Compound  Space group  System  measured  Theory  Remark  Result
orthorhombic Nb2AsP  Imm2, #44  neutral As vacancy defect, +2% biaxial strain in the (001) plane ({001} in the parent tetragonal cell), 36-atom supercell  -  PBE  -  mean radial displacement of the defect's first coordination shell (positive outward) 0.005 angstrom; max. displacement of host atoms 0.068 angstrom
cubic BaTiO3  -  neutral Ba vacancy defect, 35-site supercell  -  PBEsol  -  max. atomic spin moment ms 0.113 μ_B
MoSe2  P63/mmc  W substituting for Mo, under -3% of biaxial strain in the (0001) plane, 1 in 8  undoped MoSe2 (2H, P63/mmc): band gap = 1.1 eV (indirect, bulk)  vdW-DF-C09  -  calculated widest DOS gap near the Fermi level EF 0.843 eV; calculated energy gap between occupied and unoccupied states 0.843 eV
ScAlN2  P4/mmm  (110) surface, 10.7 Å film  -  r²SCAN  -  γ_surf 1.1 J m-2
tetragonal MoGeSi  I4mm, #107  -  -  LDA  -  calculated electronic band gap 0.0 eV
trigonal In2PSb(11-20) surface  P3m1, #156  thickness t = 17.8 Å  -  PBE  -  calculated electronic band gap 0.2 eV
rock-salt AgCl(001) surface  Fm-3m, #225  thickness t = 5.5 Å  -  MACE-MPA-0 (machine-learned potential)  -  γ_surf 0.1 J m-2
Bi4S3Te3  -  freestanding sheet  -  HSEsol  -  VBM depth below vacuum 6.2 eV
trigonal Ge5Si(11-20) surface  P3m1, #156  H-terminated 6.0 Å slab  -  PBEsol  -  calculated electronic band gap 1.2 eV
Al8P6SbAs  R3m  -  -  PBEsol  doubtful: the cell and its end members may not have kept one structure  ΔE_mix vs. R3m Al4P3As and R3m Al4P3Sb 2.046 meV per atom
CrB-type ScSi(100) surface  -  thickness t = 7.9 Å  -  PBE  doubtful: it includes the strain energy of another functional's geometry  γ_surf 1.9 J m-2
HgSO4  -  freestanding sheet  -  PBE  -  conduction band minimum below the vacuum level 5.2 eV
InAlSb2  R3m  Mg substituting for In, 1 in 7  -  PET-OMat-S (machine-learned potential)  -  substitution energy E_sub 0.0 eV
Ti2NbN3  Immm  (001) surface, 13.6 Å film  -  PBE  doubtful: it includes the strain energy of another functional's geometry  γ_surf 2.5 J m-2
hexagonal NbMoS2Se2  P-6m2, #187  neutral Mo vacancy defect, 24-site supercell  -  LDA  -  density of states within about 0.4 eV of the Fermi energy 0.703 states/eV per atom
HfNbO4  Pmmn  (010) surface, 7.2 Å film  -  PBE  -  VBM depth below vacuum 3.3 eV
rhombohedral lanthanum indium oxide LaInO3  R-3c, #167  -  -  PBEsol  -  ΔHf -2.6 eV/atom
thortveitite-type Mg2As2O7  C2/m, #12  -  volume = 11.77 Å³/atom (diffraction)  SevenNet-0 (machine-learned potential)  -  volume 12 Å³/atom
monoclinic CdGeZn2Sn2O8  C2/m, #12  -  -  PBEsol  -  ρ 6.302 g cm⁻³; average nearest-neighbor distance ⟨dNN⟩ 2.060 angstrom; a-axis lattice constant 10.91 angstrom; cell length b 6.425 angstrom; lattice parameter c 6.154 angstrom; β (conventional cell) 123.7 °
trigonal Zn4SSeTe2  P3m1, #156  neutral Te vacancy defect (site 2 of 2), 32-site supercell  -  mBJ  -  calculated widest DOS gap near the Fermi level EF 1.886 eV; calculated energy gap between occupied and unoccupied states 1.886 eV
trigonal titanium platinum selenide TiPtSe4  P-3m1, #164  Ta substituting for Ti, 1 out of 4  -  GFN1-xTB (tight binding)  doubtful: it relaxed to a cell whose proportions differ from the given one's by over 8%  density of states within about 0.4 eV of the Fermi energy 0.855 states/eV per atom
trigonal WSSe  P-3m1, #164  P substituting for Se, x_P = 12.5%  WSSe (P3m1): optical gap = 1.84 eV (film, 1 layer, photoluminescence band centre)  LDA  -  calculated widest DOS gap near the Fermi level EF 0.578 eV; calculated energy gap between occupied and unoccupied states 0.000 eV
monoclinic HfPtS2Se2  Pm, #6  P substituting for Se (next to 2 Hf and 1 Pt), 1 out of 8  -  r²SCAN+D3(BJ)  -  substitution energy E_sub 1.9 eV
tetragonal Ti3C2F  P-4m2, #115  N substituting for C, x_N = 25%  -  PBEsol  -  density of states within about 0.4 eV of the Fermi energy 0.754 states/eV per atom
hexagonal tantalum niobium nitride TaNbN2(11-20) surface  P-6m2, #187  thickness t = 5.9 Å  -  PBE  -  density of states within about 0.2 eV of the Fermi energy 0.623 states/eV per atom
MnFeS2O8  C2/m  -  -  PBE  -  ΔHf -1.3 eV/atom
rhombohedral CsKPtCl3Br3(11-20) surface  R3m, #160  thickness t = 11.2 Å  -  PBEsol  -  VBM depth below vacuum 6.5 eV
monoclinic SnSi2Ge3  Cm, #8  Al substituting for Si (site 2 of 3), x_Al = 25%  -  PBEsol  -  calculated widest DOS gap near the Fermi level EF 0.272 eV; calculated energy gap between occupied and unoccupied states 0.000 eV
Cd2PCl  R3m  (11-20) surface, 8.6 Å film  -  r²SCAN+D4  -  calculated electronic band gap 1.3 eV
tetragonal perovskite PbTiO3  -  N substituting for O (1-fold site), doped with 16.7% nitrogen and biaxially strained by +0.5% in the (001) plane  -  r²SCAN  doubtful: the moment doesn't fit the electron count, so bands are partly filled on this k-mesh  total spin moment ms of the cell 0.680 μ_B; max. atomic spin moment ms 0.210 μ_B
monoclinic scandium indium nitride ScInN2  C2/m, #12  -  -  PET-MAD-S 1.6+D3(BJ) (machine-learned potential)  -  volume 12 Å³/atom
rhombohedral Mo3CP2  R32, #155  -  -  PET-MAD-S 1.6 (machine-learned potential)  -  ΔHf -0.4 eV/atom